Fe₂PtMnNi₄ (P4/mmm, no. 123)
functional: MACE-MPA-0 (machine-learned potential)
Voigt–Reuss–Hill shear modulus: 85.86 GPa
Young's modulus E in the Hill approximation: 222.8 GPa
elastic constant C11: 242.9 GPa
elastic constant C12: 144.7 GPa
elastic constant C13: 151.6 GPa
elastic constant C33: 271.1 GPa

Ga₄B₃P₇ (Imm2, no. 44)
functional: GGA-PBEsol
formation energy per atom: -0.3 eV per atom

Na₃LaAs₂ (P3̄m1, no. 164)
functional: WC
optical transition energy (median): 2.726 eV

BaSbH (P1)
functional: GGA-PBEsol
remark: doubtful
hole effective mass (harmonic mean over directions): 0.540 mₑ

C₁₀H₁₀Br₄N₂Pt (C2/m, no. 12)
functional: HSE06+D3
calculated Eg: 1.8 eV

C₆H₁₈SSi₂ (C2/c, no. 15), under 4 GPa pressure
functional: HSE06+D3
calculated Eg: 6.5 eV

Y₂CoPd₃ (R3̄m, no. 166)
functional: GGA-PBEsol
average volume per atom: 17 Å^3/atom

C6H5BrN2 (P-1), at 4 GPa
functional: r2SCAN+D3(BJ)
remark: doubtful: the cell isn't fully relaxed
CBM effective mass: 1.35 mₑ

CuAl₃As₂Te₂ (P4̄m2, no. 115)
functional: DFT-LDA
CBM effective mass: 0.37 mₑ

YGaSnSi (P4/mmm, no. 123)
functional: MACE-MPA-0 (machine-learned potential)
average volume per atom: 21 Å^3/atom

L10 NiFe (P4/mmm, no. 123), strained +2.25% in shear between [001] and [110]
functional: r²SCAN
net magnetic moment μ: 1.8 Bohr magnetons per atom
experiment: unstrained Fe0.5Ni0.5 (alloy, Fm-3m): saturation moment per atom 1.69 μB (experimental value quoted from Swartzendruber et al.)

ZrTaNbMoS₈ (Pmm2, no. 25)
functional: rVV10
average volume per atom: 20 Å^3/atom

Nb3Ir3Ge2Si (P-62m)
functional: HSE
calculated Eg: 0.0 eV

TaZr₂C (Cmmm, no. 65), constrained to the TaTi₂C lattice
functional: GGA-PBEsol
mean nearest-neighbour distance: 2.156 Å
mean Zr-site bond distance (CN = 2): 2.137 Å

C₈H₁₂ (C2/c, no. 15), under 6 GPa pressure
functional: r2SCAN+D3(BJ)
remark: without LO-TO splitting
highest phonon wavenumber at q = 0 (without LO–TO splitting): 3294 cm⁻¹

Cu2ZnGeSTe3 (Cm)
functional: PET-MAD-S 1.6 (machine-learned potential)
average volume per atom: 25 Å^3/atom